Crystal & Space group & Case & lab value & Method & Remark & Result \\
\hline
calcium indate & Fd-3m & - & CaIn2O4 (Pnma): band gap = 3.2 eV (powder, approximate, RuO2-loaded photocatalyst) & DFT-HSE06 & - & calculated band gap Eg 3.6 eV \\
Mn6Mo5Si8 & Pnma & (001) face & - & DFT-r2SCAN & - & work function Φ 4.5 eV \\
Mn4Mg3Si4 & Immm & - & - & DFT-r2SCAN & - & volume 16 Å³ per atom \\
MnCs2S2 & Ibam & - & - & r²SCAN+rVV10 & - & density 4.01 g/cm^3; signed distance to the hull of all other phases (positive above) -37 meV/atom; energy of cohesion 3.60 eV atom⁻¹ \\
α-GeTe & R3m & - & formation enthalpy = -7.8 kcal/mol (298 K) & r²SCAN+rVV10 & - & formation energy 0.0 eV atom⁻¹ \\
Ta4Cu2O11 & C2/c & - & - & DFT-r2SCAN & - & formation energy -2.6 eV atom⁻¹ \\
monoclinic YKRb2F6 & - & - & - & DFT-HSE06 & - & formation energy -3.5 eV atom⁻¹ \\
MgAg2SiSe2S2 & C2 & aluminum-on-magnesium substitution (AlMg) & - & r²SCAN, against HSE06's band edges & - & donor level below the CBM 0.16 eV; ionization energy of the deepest defect level, measured from the nearer band edge 0.16 eV \\
Pt2SeS & P-4m2 & (110) surface & - & RPBE & on (110), C next to Pt, O to Se & dissociative adsorption barrier of gas-phase CO2 (RPBE) 2.235 eV \\
BeZn3O4 & I-42m & - & - & HSE06+D3 & - & calculated minimum direct band gap 3.45 eV; density 5.51 g/cm^3; signed distance to the hull of all other phases (positive above) 44 meV/atom \\
Mn2RhGe3 & Cmmm & - & - & DFT-r2SCAN & - & volume 16 Å³ per atom \\
ordered GaSe0.5S0.5 & P3m1 & (0001) face & - & HSE06, as a correction to r²SCAN+rVV10 & from the mean of two unlike faces & HSE06-calculated ionization energy (IE) 5.38 eV; depth of the HSE06 conduction band minimum below the vacuum level 3.82 eV \\
Mn4RbSe8 & R-3m & - & - & DFT-r2SCAN & - & bulk elastic modulus 19 GPa \\
chalcopyrite SnBeAs2 & - & - & - & r²SCANh & - & calculated minimum direct band gap 1.66 eV; density 5.21 g/cm^3; signed distance to the hull of all other phases (positive above) -75 meV/atom \\
Ta5HfC6 & C2/m & - & - & DFT-r2SCAN & - & resistivity–mean free path product 9.3 10⁻¹⁶ Ω m²; (ρλ)_min (best transport axis) 8.8 10⁻¹⁶ Ω m²; resistivity–mean free path product along the least favorable axis 10.2 10⁻¹⁶ Ω m²; degree of current spin polarization (negative when minority-spin dominated) 0.00 % \\
V3Rb2O8 & P4bm & - & - & DFT-r2SCAN & - & volume 17 Å³ per atom \\
defect chalcopyrite zinc gallium telluride & - & - & - & G0W0 from r²SCAN & - & calculated Eg,dir − Eg (G0W0, no excitonic effects) 0.15 eV \\
chalcopyrite cadmium germanium arsenide & I-42d & - & band gap = 0.53 eV & DFT-HSE06 & - & calculated band gap Eg 0.5 eV \\
NiNb2Si2 & Immm & - & - & DFT-r2SCAN & - & bulk elastic modulus 216 GPa \\
Mg2TeO5 & C2/c & - & - & DFT-r2SCAN & - & formation energy -2.1 eV atom⁻¹ \\
Cd7AuSb16 & I222 & - & - & r²SCAN+rVV10 & - & magnetization M 0.0 μB/atom \\
AlAc3S6 & Cmc2_1 & - & - & r²SCAN+rVV10 & - & volume 28 Å³ per atom \\
Al3Ca2Ge & Cm & (001) face & - & DFT-r2SCAN & - & γ_surf 0.8 J/m2 \\
AuGe63 & P-43m & - & - & DFT-r2SCAN & - & volume 23 Å³ per atom \\